r2SCAN run on zinc germanium nitride [#160] finished: volume = 11.5 Å³/atom; vs experiment: ZnGeN2 (Pna21): volume = 11.40 Å³/atom (diffraction)
rSCAN run on SrMg2N2 [P-3m1], (11-20) surface, 5.5 Å film finished: electron affinity = 3.05 eV
PBE run on MoRu6W [#187] finished: density of states within about 0.4 eV of the Fermi level = 0.981 states/eV per atom
LAK run on Al2InN4Sc(11-20) slab [#166], slab thickness = 6.2 Å (remark: doubtful: it includes the strain energy of another functional's geometry) finished: surface energy = 2.06 J/m2
r2SCAN run on GeHfMg2O6 [#146], Al_{Hf} defect, 1/4 substitution finished: net spin moment of the cell = 1 μB, largest spin moment on one atom = 0.137 μB
PBEsol run on Si3GeO8 [C2], B substituting for Si (site 1 of 2), 1 in 12 finished: net spin moment of the cell = 1 μB, largest spin moment on one atom = 0.200 μB
revPBE run on Al4CuRh(1 0 0) slab [#97], slab thickness = 12.0 Å finished: work function = 4.18 eV
rev-vdW-DF2 run on BrGaS [#59], two-dimensional (2D) nanosheet, 1 ML finished: energy of formation = -0.75 eV/atom
MACE-MPA-0 (machine-learned potential) run on BaHf2O6Sr [#225] finished: volume = 14.5 Å³/atom
HSE06@PBE run on IGZO [#160], neutral V_{O} defect (next to 3 Ga), 28-site supercell finished: theoretical widest gap near the Fermi level = 1.952 eV, theoretical gap between filled and empty levels = 1.952 eV; vs experiment: undoped InGaZnO4 (R-3m): band gap = 3.5 eV (single crystal)
HSE06@PBE run on anti-CdCl2-type cesium oxide(11-20) slab, slab thickness = 6.2 Å finished: electron affinity = 1.36 eV; vs experiment: Cs2O (R-3m): electron affinity = 0.6 eV (n-type)
r2SCAN run on N3Ti2Zr [#139], Pb_{Ti} defect, 1/10 substitution finished: lattice constant a = 3.146 Å, lattice constant c = 13.31 Å, mean distance from the doped site to its 6 nearest neighbours = 2.413 Å, change in volume per atom = 4.627 %
r2SCAN run on cubic barium zirconate [#221], N_{O} defect, N doping level: 16.7% finished: theoretical widest gap near the Fermi level = 1.899 eV, theoretical gap between filled and empty levels = 0.000 eV; vs experiment: undoped BaZrO3 (cubic perovskite, Pm-3m): band gap = 4.76 eV (UV-visible transmittance)
PBE run on wurtzite InN [P63mc], (10-10) surface, 9.2 Å film finished: theoretical smallest direct gap = 0.462 eV; vs experiment: bulk InN (wurtzite, P63mc): band gap = 0.7 eV (298 K, approximate)
PBEsol+D3(BJ) run on AlCdInTe4 [#82] finished: energy of formation = -0.29 eV/atom
PBEsol run on tetragonal hafnium oxide(1 0 0) slab, slab thickness = 3.6 Å finished: electron affinity = 2.25 eV; vs experiment: HfO2 (phase not stated): electron affinity = 2.5 eV
PBEsol run on Ca2CdMg2O5 [#71] finished: hole mass (harmonic mean over directions) = 1.574 m_e, energy of mixing from Mg4CdO5 and Ca4CdO5 in the Immm structure = 38.32 meV/atom
r2SCAN run on Th2FeReB8 [Amm2] finished: energy of formation = -0.55 eV/atom
PBE run on Mn2GaSi [Pmn21], (100) surface, 5.8 Å film finished: spin polarisation near the Fermi level = -56.16 %, largest spin moment on one atom = 3.192 μB
HSEsol run on HfZrSnSe2S4, sheet finished: theoretical band gap = 1.35 eV
r2SCAN run on α-molybdenum diboride(11-20) slab [#191], slab thickness = 10.6 Å finished: work function = 5.31 eV
PBE+D3(BJ) run on Bi2O2Se [I4/mmm], (100) surface, 5.8 Å film finished: work function = 4.17 eV
PBE0@PBE run on SnO2 [P3121], (0001) surface, 10.4 Å film finished: electron affinity = 5.01 eV; vs experiment: SnO2 (P42/mnm): electron affinity = 4.9 eV
PBE run on AuLaO2 [#166] finished: volume = 19.8 Å³/atom